Calculated properties

Crystal; Space group; Case; Functional; Remark; Result; lab value
F6HLu2Na; P3; -; HSE06; -; computed band gap 6.1 eV; -
CaNi3O6; C2/m; -; r2SCAN+U; -; net magnetic moment 0.0 μB per atom; -
CuNaS; Pnma; -; HSE06; -; volume 16 Å³ per atom; -
Ag3Fe5O9; Cm; -; r²SCAN; -; volume 12 Å³ per atom; -
BiK2O6Ta; R-3m; gap: HSE06, wavelength: 589, thickness: 500; r2SCAN with independent particles and HSE06's gap, at long wavelengths; -; "long-wave refractive index by independent particles 2.25; long-wave birefringence by independent particles 0.032"; -
MgO6Pb2Te; R3; -; HSE06; -; computed least direct gap 4.38 eV; -
NiP2; I4/mmm; -; r²SCAN; -; "density 3.60 g/cm³; energy above competing phases 234 meV/atom; cohesive energy 4.01 eV/atom"; NiP2 (C2/c): density 4.576 g/cm³ (x-ray)
CrO4RbSn; Pm; -; r2SCAN+U; -; formation energy -2.1 eV per atom; -
Sn2P2Se6; P21/c; -; r²SCAN; -; "density 4.76 g/cm³; energy above competing phases 12 meV/atom; cohesive energy 3.13 eV/atom"; density 5.056 g/cm³ (single crystal, calculated from X-ray cell)
BeCo2Ge2; Pnma; -; r²SCAN; -; volume 12 Å³ per atom; -
AlF6LiRb2; Fm-3m; compare: structure; LDA; -; "volume in LDA 12.22 Å³ per atom; formation energy in LDA -3.435 eV per atom"; -
Tl2CuRhBr6; R-3; -; HSE06; -; computed band gap 1.2 eV; -
AlBN2; P21/c; compare: mixture; RPBE against the same mixture; -; energy in RPBE above the mixture of its competing phases 172 meV per atom; -
BrCl3Nd4O4; P4mm; -; PBE; 4f levels left out; computed band gap 4.7 eV; -
IrMn2; Pnma; double counting: fixed, kelvin: 600; PBEsol+DMFT at 600 K with a fixed double counting, paramagnetic; -; "paramagnet's gap by DMFT 0.0 eV; paramagnet's largest lasting local moment along one axis by DMFT 3.4 μB; largest instantaneous local moment along one axis by DMFT 3.64 μB"; -
Pd2Rh2V; Cmcm; -; r²SCAN; -; "shear modulus 97 GPa; Young's modulus 254 GPa"; -
AsB6; R-3m; -; r2SCAN+rVV10; -; formation energy -0.2 eV per atom; -
Cs2KLaF6; I4/m; -; HSE06; -; computed band gap 8.3 eV; -
Sr2NiTaO6; C2/m; -; r²SCAN; -; volume 13 Å³ per atom; -
FeGd7I12; R-3; -; r2SCAN+rVV10; -; "density 6.10 g/cm³; cohesive energy 3.99 eV/atom"; -
MnPd2Sn; Fm-3m; -; PBE; -; volume 17 Å³ per atom; volume 16.25 Å³/atom (diffraction)
At4InK; Pnna; -; r²SCAN; -; "density 5.60 g/cm³; energy above competing phases -33 meV/atom"; -
Cl3CrLi; Cc; -; r2SCAN+rVV10; -; net magnetic moment 0.8 μB per atom; -
N3NaSr2Zn2; I4/mmm; -; r²SCAN; -; "density 4.80 g/cm³; energy above competing phases 329 meV/atom; cohesive energy 2.91 eV/atom; states at Fermi level 0.18 per eV per atom"; -
B4MoNi3; P63/m; -; PBE; -; "density 7.46 g/cm³; energy above competing phases 25 meV/atom; cohesive energy 6.02 eV/atom; states at Fermi level 0.45 per eV per atom"; -
tetragonal GeP; -; -; r²SCAN; -; "density 4.81 g/cm³; energy above competing phases 102 meV/atom; cohesive energy 3.55 eV/atom; states at Fermi level 0.20 per eV per atom"; density 4.9 g/cm³ (tetragonal high-pressure phase (distorted NaCl), quenched, X-ray density)
RbTe; P-62m; -; HSE06; -; computed band gap 1.2 eV; -
Ca3Li6Mg2O8; R3m; -; r²SCAN; -; net magnetic moment 0.0 μB per atom; -
FeKS2; P21/c; -; r²SCAN; -; formation energy -1.0 eV per atom; -
Co2NNiPt; P4/mmm; -; PBE; -; net magnetic moment 0.8 μB per atom; -
CrNiPt; Imm2; -; r²SCAN; -; "shear modulus 101.8 GPa; Young's modulus 260 GPa"; -
Ge2SeS; P21/m; -; HSE06+D3; -; formation energy -0.3 eV per atom; -